DFT results

We ran CHGNet 0.3.0 (machine-learned potential) on Ag$_{7}$Ir in Fm$\bar{3}$m, #225 (at 9 GPa) and found that its average volume per atom is 16.3 A^3/atom. We ran optB86b-vdW on C$_{8}$H$_{6}$N$_{2}$O$_{2}$S$_{4}$ in P$\bar{1}$, #2 (at 1.5 GPa) and found that its calculated VBM–CBM gap is 1.02 eV. We ran PBEsol on tetragonal barium tungsten oxide (+6.75% shear strain between [001] and [110]) and found that its strain energy E$_{s}$ is 6.227 meV atom⁻¹ and its σ$_{shear}$ is 1.768 GPa. When C$_{14}$H$_{8}$Se$_{2}$ in P2$_{1}$/c, #14 is calculated with rVV10, the calculated VBM–CBM gap is 2.24 eV. When C$_{10}$H$_{8}$BCl$_{2}$N$_{2}$ in P$\bar{1}$, #2 is calculated with r2SCAN+D3(BJ), the average volume per atom is 10.9 A^3/atom. Experiment gives it a volume of 11.18 Å³/atom (100 K, diffraction). When Ca$_{2}$Cs$_{2}$H$_{2}$Cl$_{3}$F in Cmme, #67 is calculated with r2SCAN+SOC (remark: doubtful), the hole effective mass m$_{h}$* harmonically averaged over directions is 3.142 mₑ. We ran r2SCAN0 on Sr$_{4}$As$_{2}$ClBr in P$\bar{1}$, #2 and found that its calculated VBM–CBM gap is 2.11 eV. When PbV$_{2}$BaO$_{6}$ in P4/mmm, #123 is calculated with HSE06, the maximum local spin moment is 1.144 μB. When In$_{2}$Ru$_{8}$NbSc$_{5}$ in P2/m, #10 is calculated with PBEsol, the compression modulus is 176 GPa. When C$_{16}$H$_{11}$ClO in P1, #1 (+2.25% uniaxial strain along [010], other dimensions held) is calculated with r2SCAN+D3(BJ), the calculated VBM–CBM gap is 2.42 eV. We ran GAM on Pt$_{5}$Se$_{9}$Te in Cm, #8 and found that its DOS within ~0.4 eV of E$_{F}$ is 0.293 states/eV per atom. We ran PBEsol on Sn$_{4}$STe$_{3}$ in R3m, #160 and found that its E$_{f}$ is -0.30 eV/atom. When C14H24Si2 in C2/m is calculated with M05-2X, the calculated direct band gap is 8.485 eV. We ran HSEsol+SOC on Tl$_{3}$ClBr$_{2}$ in P$\bar{3}$m1, #164 and found that its lowest Γ-point phonon frequency excluding acoustic modes (imaginary reported as negative) is 28.36 cm⁻¹. We ran r2SCAN on ZrSeTe in I2$_{1}$2$_{1}$2$_{1}$, #24 (-0.5% uniaxial strain along [010]) and found that its median of the optical transition energies is 3.827 eV. When ZnCuPt$_{2}$ in I4/mmm, #139 is calculated with TM, the E$_{f}$ is -0.37 eV/atom.